Simulation summary

| Formula | Symmetry | Case | expt. | Functional | Remark | Result |
|---|---|---|---|---|---|---|
| V3GeSe8 | - | 2D form, under an in-plane biaxial strain of +1.2% | - | PBE | - | calculated band gap Eg 0.0 eV |
| Mg2Cd2Se3Te | #156 | - | - | PBE | without LO-TO splitting | maximum zone-center phonon frequency (no LO-TO splitting) 297 cm-1 |
| CoNiAu2Sn4 | P2/m | +3% biaxial strain in the (100) plane | - | LAK | - | calculated band gap Eg 0.0 eV |
| Sn3S2Se4 | P3m1 | +0.75% uniaxial strain along [1-100] | - | PBE+D3(BJ) | - | hole effective mass mh* harmonically averaged over directions 0.715 m_0; ΔE vs. the undeformed cell 0.399 meV atom⁻¹; uniaxial normal stress (compression negative) 0.713 GPa |
| Pt6ZnIn | P4/mmm | - | - | WC | - | density of electronic states g(E) within roughly 0.2 eV on either side of the Fermi level 0.845 states/eV per atom |
| Sn2GeSiO8 | Cmm2 | -2.4% biaxial strain in the (010) plane | - | PBEsol | - | longest Si bond length in the first coordination shell 1.873 angstrom; ε⊥ (normal to the (010) plane) 0.946 % |
| GeSi11 | #115 | +1.2% isotropic strain within the (001) plane | - | GFN1-xTB (tight binding) | - | effective mass of electrons 0.38 m_0 |
| TiN | #225 | lattice fixed to that of HfN | unstrained TiN (Fm-3m): bulk modulus = 292 GPa | PBEsol | - | bulk elastic modulus 109 GPa |
| DyNi12B6 | R-3m | - | - | PBE | 4f levels left out | calculated Eg sampled on the k-grid (possibly larger than the full-zone gap, set to 0 when less than 0.1 eV) 0.00 eV |
| La3YO6 | #6 | - | - | SevenNet-l3i5 (machine-learned potential) | - | cell volume per atom 16 Å^3/atom |
| CrSeTe | #156 | strained +2.25% in shear between [0001] and [11-20] | - | rev-vdW-DF2 | - | density of electronic states g(E) within roughly 0.2 eV on either side of the Fermi level 0.527 states/eV per atom; Fermi velocity averaged over the Fermi surface 4.308 10⁵ m/s; spin polarisation in the vicinity of the Fermi level 55.39 %; largest atomic spin magnetic moment 2.581 μB; ΔE vs. the undeformed cell 0.651 meV atom⁻¹; shear stress τ 0.398 GPa |
| K2LuAgI6 | #225 | - | - | PET-OMAD-S+D3(BJ) (machine-learned potential) | - | ΔEf -1.3 eV atom⁻¹ |
| SnMgO2 | - | 2D form, under an in-plane biaxial strain of +1% | - | PBEsol | doubtful | hole effective mass mh* harmonically averaged over directions 1.654 m_0 |
| Pb2HfTiO6 | #123 | - | - | PBE | - | calculated smallest valence-to-conduction band gap at the same k-point 2.336 eV |
| Ti2SnO6 | #5 | -1% isotropic strain within the (001) plane | - | r2SCAN | - | cell volume per atom 17 Å^3/atom |
| W3SSe5 | - | 2D form | - | PBEsol | - | calculated smallest valence-to-conduction band gap at the same k-point 1.733 eV |
| LiBaP | #189 | +1.6% isotropic strain within the (0001) plane | - | PBEsol | - | cell volume per atom 25 Å^3/atom |
| Bi2Te3 | - | 2D form, under an in-plane biaxial strain of +1% | - | PW91 | - | VBM depth below vacuum 5.5 eV |
| Ca2ZnF6 | #71 | - | - | SevenNet-0 (machine-learned potential) | - | cell volume per atom 13 Å^3/atom |
| Mg2TiGeO6 | #146 | - | - | rigid-ion Morse (force field) | - | C44 59.90 GPa; ν_VRH 0.292; polycrystalline longitudinal elastic wave velocity vl 8.191 km s⁻¹; shear sound speed (polycrystalline) 4.437 km s⁻¹; Debye temperature from elastic constants 678.8 K |
| HfAuTeSe | R3m | at 8 GPa | - | PBE | - | cell volume per atom 22 Å^3/atom |
| CdZnS2 | P3m1 | -3.6% uniaxial strain along [1-100] | - | PBEsol | - | cell volume per atom 22 Å^3/atom |
| HgAg3 | #221 | - | - | PBEsol | - | calculated band gap Eg 0.0 eV |
| VS2 | - | sheet, +3% uniaxial strain in its plane, at right angles to a shortest lattice vector, other dimensions held | - | SevenNet-0 (machine-learned potential) | - | softest optical mode frequency at q = 0 (negative if unstable) 71.30 cm-1 |
| Ga2AlPAs2 | #156 | uniaxial strain ε = -2.4% along [0001] | - | PBE | - | mean ε_trans 0.466 % |
| SiGe7 | Amm2 | - | - | PBE | without LO-TO splitting | maximum zone-center phonon frequency (no LO-TO splitting) 365 cm-1 |
| ZrSi4C5 | #160 | - | - | PET-OMat-S (machine-learned potential) | - | ΔEf -0.1 eV atom⁻¹ |
| TiMoN2 | P-6m2 | at 3 GPa | - | PBE | - | lattice parameter a 2.859 angstrom; c-axis lattice parameter 5.566 angstrom; mass density 7.243 g/cm3; average nearest-neighbour interatomic distance 2.150 angstrom; shortest center-to-vertex distance in the Mo coordination polyhedron 2.141 angstrom; longest Mo bond length in the first coordination shell 2.141 angstrom |
| Sn3S4Se2 | - | 2D form | - | HSE06 | - | calculated smallest valence-to-conduction band gap at the same k-point 1.784 eV |
| YMn3V3Ge6 | #183 | - | - | PBEsol | - | ΔEf -0.4 eV atom⁻¹ |
| MgCdZn2O4 | Pmm2 | -3% biaxial strain in the (100) plane, other dimensions held | - | LDA | doubtful | average electronic part of the relative permittivity 4.991; direction-averaged n(0) 2.234 |
| CaMgC2O6 | #148 | lattice fixed to that of CaCdC2O6 | unstrained CaMgC2O6 (R-3): highest zone-centre phonon = 1441 cm⁻¹ (295 K, Raman) | PBEsol | without LO-TO splitting | maximum zone-center phonon frequency (no LO-TO splitting) 1387 cm-1 |